When niobium boride (Nb$_3$B$_4$) (Immm) (+2.4% biaxial strain in the (010) plane) is calculated with r²SCAN, the calculated bandgap energy is 0.0 eV. Measurements on unstrained Nb3B4 (Immm) find a band gap of 0 eV (metallic, no gap).
When C10H18Br2N4S2Sn (P-1) (at 1 GPa) is calculated with HSE06+D3(BJ), the calculated bandgap energy is 4.5 eV.
When Mg$_5$ZnSTe$_5$ (P3m1) is calculated with r2SCAN-L, the calculated bandgap energy is 1.9 eV.
When InSiS$_3$ (P-31m) (+3% uniaxial strain along [1-100]) is calculated with r2SCAN+D3(BJ), the calculated bandgap energy is 1.5 eV.
We ran LDA on C$_2$H$_8$CdN$_2$O$_4$Te$_2$ (P2$_1$/c) (at 8 GPa) and found that its calculated bandgap energy is 1.9 eV.
When lanthanum lead iodide (La$_2$PbI$_2$) (R-3m) (+1% biaxial strain in the (001) plane) is calculated with GW (G0W0@r2SCAN), the calculated bandgap energy is 0.7 eV.
We ran HISS+SOC on V5Pb (Cmmm) and found that its calculated bandgap energy is 0.0 eV.
When X2-Sc2SiO5 (C2/c) (+0.75% biaxial strain in the (001) plane) is calculated with DD-r2SCANH, the calculated bandgap energy is 7.5 eV.
We ran r²SCAN on Cu2SnP2 (I-42d) and found that its calculated bandgap energy is 0.0 eV.
We ran HSE12s+SOC on CeAsSb (P4/nmm) and found that its calculated bandgap energy is 0.0 eV.
We ran r2SCAN+D3(BJ) on niobium tungsten molybdenum sulfide (NbWMoS$_6$) (P3m1) and found that its calculated bandgap energy is 0.0 eV.
When C$_5$H$_5$ClIN (P2$_1$/m) (-1.5% uniaxial strain along [001]) is calculated with rVV10, the calculated bandgap energy is 2.0 eV.
When Ti$_2$P$_2$O$_9$ (P2$_1$/c) (-0.8% uniaxial strain along [010]) is calculated with r²SCAN, the calculated bandgap energy is 3.5 eV.
When A15 Nb$_3$Al (Pm-3n) is calculated with HSE06, the calculated bandgap energy is 0.0 eV. As measured, it has a band gap of 0 eV (a metal, no gap).
When GeSi$_4$C$_7$ (Amm2) is calculated with mBEEF, the calculated bandgap energy is 0.0 eV.
We ran r²SCAN on the Ta-Co-Cu compound Ta$_6$Co$_5$Cu (Immm) and found that its calculated bandgap energy is 0.0 eV.
We ran BEEF-vdW on CaBi$_4$O$_6$Br$_2$ (I4/mmm) and found that its calculated bandgap energy is 0.0 eV.
When PbZnOTe (P6$_3$mc) is calculated with GW (G0W0@PBEsol), the calculated bandgap energy is 1.5 eV.
We ran r2SCANh on C$_3$H$_5$AuClN (P2$_1$/m) (at 1 GPa) and found that its calculated bandgap energy is 4.2 eV.
When BaPbScTiO6 (F-43m) is calculated with revTPSS, the calculated bandgap energy is 0.0 eV.
When lithium gold fluoride (LiAuF$_2$) (R-3m) is calculated with GW (G0W0@r2SCAN), the calculated bandgap energy is 2.5 eV.
When Ni$_5$Cu$_4$Ge$_2$Sb (P3m1) is calculated with HSE06, the calculated bandgap energy is 0.0 eV.
We ran PBEsol on Al$_3$Ga$_3$N$_3$P$_2$As (P1) and found that its calculated bandgap energy is 0.0 eV.
We ran evGW@r2SCAN on C2H6Zn (P21/c) (at 8 GPa) and found that its calculated bandgap energy is 6.2 eV.
When Pd$_2$TeSeO$_6$ (Cm) (-1% uniaxial strain along [010]) is calculated with mBEEF, the calculated bandgap energy is 1.2 eV.
When SnCd$_5$SeTe$_5$ (Cm) is calculated with r²SCAN, the calculated bandgap energy is 0.0 eV.
We ran r2SCANh on Pb2CdSeO6 (Fm-3m) and found that its calculated bandgap energy is 2.1 eV.
When BaGa$_2$B$_2$O$_7$ (R32) is calculated with DD-RSH-CAM, the calculated bandgap energy is 8.3 eV.
When the Fe-Co-Ni compound Fe$_9$Co$_2$Ni (P4/mmm) is calculated with HSEsol, the calculated bandgap energy is 0.0 eV.
We ran rVV10 on C9H8BrNO2 (P-1) (at 2 GPa) and found that its calculated bandgap energy is 1.5 eV.
When GaAl4N5 (I4/m) (-4.5% uniaxial strain along [100]) is calculated with mTASK, the calculated bandgap energy is 5.3 eV.
When Cs₂CeCl₆ (P-3m1, #164) is calculated with DD-r2SCANH, the calculated bandgap energy is 5.1 eV.